{"compound": "IrMnCoSi", "space_group": "F-43m, #216", "method": "DFT (r2SCAN)", "avg. Fermi velocity vF [10⁵ m/s]": 6.629, "maximum site-projected spin moment [μ_B]": 3.419}
{"compound": "Ba3SrH6N2Se12", "space_group": "P-6, #174", "method": "DFT (r2SCAN)", "calculated smallest valence-to-conduction band gap at the same k-point [eV]": 0.502}
{"compound": "MgO", "space_group": "Fm-3m, #225", "system": "+0.8% equibiaxial strain in (001)", "method": "rigid-ion Morse (force field)", "strain-induced change in total energy [meV/atom]": 1.193, "average in-plane stress (tensile positive) [GPa]": 2.457}
{"compound": "WMoAl10", "space_group": "P312, #149", "method": "SevenNet-l3i5 (machine-learned potential)", "min. optical phonon freq. at Γ (imag. as negative) [cm^-1]": 76.94}
{"compound": "Heusler MgNi2In", "space_group": "Fm-3m", "system": "-0.75% biaxial strain in the (001) plane", "method": "DFT-PBEsol", "remark": "doubtful: it includes the strain energy of another functional's geometry", "strain-induced change in total energy [meV/atom]": -1.329}
{"compound": "BaSrZr2O6", "space_group": "P4/mmm, #123", "system": "+3.6% shear deformation between [100] and [001]", "method": "HSE06@PBE", "calculated bandgap energy [eV]": 4.92}
{"compound": "HfSi5N8", "space_group": "I-4", "method": "DFT (r2SCAN)", "ε∞ (isotropic average)": 4.922}
{"compound": "TiTaRuCo", "space_group": "P4mm, #99", "method": "DFT-PBE", "net spin moment [μB/atom]": 0.39}
{"compound": "SnTe", "space_group": "Fm-3m, #225", "system": "fixed GeTe cell", "method": "DFT-PBE", "remark": "doubtful", "electronic density of states near the Fermi level (within about 0.2 eV) [states/eV per atom]": 0.060}
{"compound": "Pb3ZrTi2O9", "space_group": "Pmm2", "system": "+3% biaxial strain in the (100) plane", "method": "DFT (LDA)", "cell length a [Å]": 3.850, "unit cell dimension b [Å]": 12.07, "lattice parameter c [Å]": 4.315, "density ρ [g/cm³]": 7.889, "mean nearest-neighbor separation [Å]": 2.015, "minimum first-shell distance around Ti [Å]": 1.753}
{"compound": "Ga2PSb", "space_group": "P-4m2, #115", "method": "DFT (LDA)", "remark": "without LO-TO splitting", "ω_max(Γ) [cm^-1]": 333}
{"compound": "CdZnSe2", "space_group": "R3m, #160", "method": "r2SCAN+D3(BJ)", "cell volume per atom [Å³ per atom]": 25.2}
{"compound": "MnP-type NiSi", "system": "-1% equibiaxial strain in (001)", "method": "PET-OMAD-S (machine-learned potential)", "strain-induced change in total energy [meV/atom]": 2.093, "average in-plane stress (tensile positive) [GPa]": -2.852}
{"compound": "YLaAl2O6", "space_group": "R3, #146", "method": "HSE06@PBE", "calculated bandgap energy [eV]": 5.82}
{"compound": "Zn4Sb2S", "space_group": "P4/mmm, #123", "method": "PET-MAD-S 1.6 (machine-learned potential)", "second-order elastic constant C44 [GPa]": 24.11}
{"compound": "MnAl2Te4", "space_group": "Fmm2, #42", "method": "DFT-PBE", "net spin moment [μB/atom]": 0.00}
{"compound": "Au2SrSnO4", "space_group": "P-3m1", "method": "SevenNet-l3i5 (machine-learned potential)", "cell volume per atom [Å³ per atom]": 17.8}
{"compound": "TaW2ReS8", "space_group": "P2/m, #10", "method": "rev-vdW-DF2", "cell volume per atom [Å³ per atom]": 18.0}
{"compound": "V4Ni3P8", "space_group": "P-4m2", "method": "DFT-PBE", "net spin moment [μB/atom]": 0.00}
{"compound": "Zr3VN4", "space_group": "Pm-3m, #221", "system": "+1% equibiaxial strain in (001)", "method": "DFT-PBEsol", "net spin moment [μB/atom]": 0.00}
{"compound": "Sr2CdOsO6", "space_group": "Fm-3m, #225", "method": "AM05", "electronic density of states near the Fermi level (within about 0.2 eV) [states/eV per atom]": 0.409, "spin polarization ratio near the Fermi energy [%]": 86.43, "maximum site-projected spin moment [μ_B]": 1.160}
{"compound": "CoTiF6", "space_group": "P4/mmm, #123", "system": "P4/mmm ordered phase, 67% dissimilar pairs", "method": "HSE03", "remark": "doubtful: the run may have ended in a false, metastable or unconverged electronic or spin state", "net spin moment [μB/atom]": 0.38}
{"compound": "TaNb4P5", "space_group": "P-6m2, #187", "method": "DFT (r2SCAN)", "cell volume per atom [Å³ per atom]": 15.9}
{"compound": "wurtzite AlN", "space_group": "P63mc", "system": "-2% uniaxial strain along [0001]", "experimental value": "AlN (F-43m): highest zone-centre phonon 646 cm⁻¹ (film, infrared spectroscopic ellipsometry)", "method": "DFT-PBE", "remark": "without LO-TO splitting", "ω_max(Γ) [cm^-1]": 721}